Calculated properties

Crystal; Symmetry; Case; Method; Remark; Result; measured
tetragonal TlInSe2; -; -; WC; -; "calculated widest gap near the Fermi level 0.525 eV; calculated gap between filled and empty levels 0.525 eV"; band gap = 1.2 eV (indirect)
Au2In2SnSb; Amm2; -; r²SCAN; -; mean distance from Sb to its 4 nearest neighbours 2.924 Å; -
GaAl2N3(11-20); P3m1; film thickness 4.7 Å; HSE06@PBE; -; calculated smallest direct gap 2.812 eV; GaAl2N3 (alloy, P63mc): band gap = 4.87 eV (film, optical transmittance and reflectance)
AuCdSn8(010); C222; film thickness 17.7 Å; DFT-LDA; -; calculated band gap 0.00 eV; -
Cd2ZnS2Se(11-20); P3m1; film thickness 8.3 Å; HSE06@PBE; -; ionization energy 6.61 eV; -
In6SbAs4P; Cm; neutral Sb_In center (site 4 of 4), vs. pure elements, 36 atoms/cell; GGA-PBE; doubtful: it includes the strain energy of another functional's geometry; defect formation energy 1.70 eV; -
NaPF6(001); Fm-3m; film thickness 3.9 Å; GGA-PBEsol; -; ionization energy 9.12 eV; -
HfTe2; P-3m1; two-dimensional (2D) nanosheet, 2 monolayers; PW91; -; calculated band gap 0.00 eV; -
Cd2ZnTe3(110); Cmc2_1; film thickness 13.2 Å; RPBE; -; electron affinity 3.53 eV; -
ThNi; -; (100) film, about 14 Å thick; r²SCAN; -; work function 2.61 eV; -
LiRuN; P6_3mc; Os_Ru center, biaxially strained by +1.6% in the ordered crystal's own (0001) plane, 1 out of 8; r²SCAN; -; "calculated widest gap near the Fermi level 0.384 eV; calculated gap between filled and empty levels 0.384 eV"; -
Co3Ga(0001); P6_3/mmc; film thickness 4.0 Å; r²SCAN; doubtful: it includes the strain energy of another functional's geometry; surface energy 1.52 J/m2; -
HfZrSiN4; I2_12_12_1; -; r²SCAN+rVV10; doubtful: it includes the strain energy of another functional's geometry; energy of formation -1.69 eV/atom; -
Al4P3As; Cm; -; GGA-PBEsol; -; "calculated widest gap near the Fermi level 1.333 eV; calculated gap between filled and empty levels 1.333 eV"; -
Hf3SeS5; P31m; two-dimensional (2D) nanosheet, thickness 1 layer; PBE+D3(BJ); -; electron affinity 5.09 eV; -
K2Pb2Si2O7; P-3; (10-10) surface, 9.9 Å film; GGA-PBEsol; -; ionization energy 4.58 eV; -
KNaTaNbO6; Pmm2; -; GGA-PBE; -; volume 12.9 Å³/atom; -
Al4P3N; P-43m; C_P center, 1-in-12 replacement; GGA-PBEsol; doubtful: it includes the strain energy of another functional's geometry; substitution energy 1.93 eV; -
ThPd(001); Pnma; film thickness 8.7 Å; r²SCAN; doubtful; density of states within about 0.2 eV of the Fermi level 1.034 states/eV per atom; -
cubic perovskite BaZrO3; -; Fe_Zr center, 1-in-8 replacement; r²SCAN+rVV10; -; "net spin moment of the cell 4 μB; largest spin moment on one atom 3.431 μB"; -
rock-salt TiC(001); Fm-3m; film thickness 6.4 Å; r²SCAN; -; surface energy 1.83 J/m2; TiC (Fm-3m): mean surface energy = 1.19 J/m² (face)
MoFe2B4(001); Immm; film thickness 12.5 Å; GGA-PBEsol; -; surface energy 2.74 J/m2; -
Fe3Sn; Fm-3m; (110) surface, 4.2 Å film; GGA-PBEsol; -; work function 4.65 eV; -
Ti2ZrTaGe4Si4; C222; -; DFT-LDA; doubtful: it includes the strain energy of another functional's geometry; energy of mixing from TiTaGe2Si2 and TiZrGe2Si2 in the F222 structure -5.461 meV/atom; -
MoSSe; P6_3mc; two-dimensional (2D) nanosheet, 2 monolayers; DFT-LDA; doubtful; mean electron mass 0.68 m_e; -
γ′-Cu3Al(001); -; film thickness 13.7 Å; r²SCAN; -; work function 4.49 eV; -
WCu; P4/mmm; neutral Vac_W center, in the copper-rich limit, using a cell of 32 atoms; PET-MAD-S 1.6 (machine-learned potential); -; defect formation energy 2.28 eV; -
Sb4S3Te3(010); C2/m; film thickness 8.2 Å; DFT-LDA; -; "mean distance to the nearest neighbour 2.575 Å; distance between the film's outermost nuclei 7.681 Å; shortest distance between two atoms 2.418 Å"; -
CdI2; R3m; two-dimensional (2D) nanosheet, thickness 1 layer; PBE+D3(BJ); -; energy of formation -0.79 eV/atom; -
Sn2GeSeTe2; P3m1; (11-20) surface, 4.3 Å film; HSE06@PBE; -; calculated smallest direct gap 1.474 eV; -
InGa3Se4; P2_1/m; two-dimensional (2D) nanosheet, 3 monolayers; PBE+D3(BJ); -; calculated smallest direct gap 1.111 eV; -
LiAgF2; R-3m; (10-10) surface, 3.4 Å film; PET-MAD-S 1.6 (machine-learned potential); -; surface energy 0.88 J/m2; -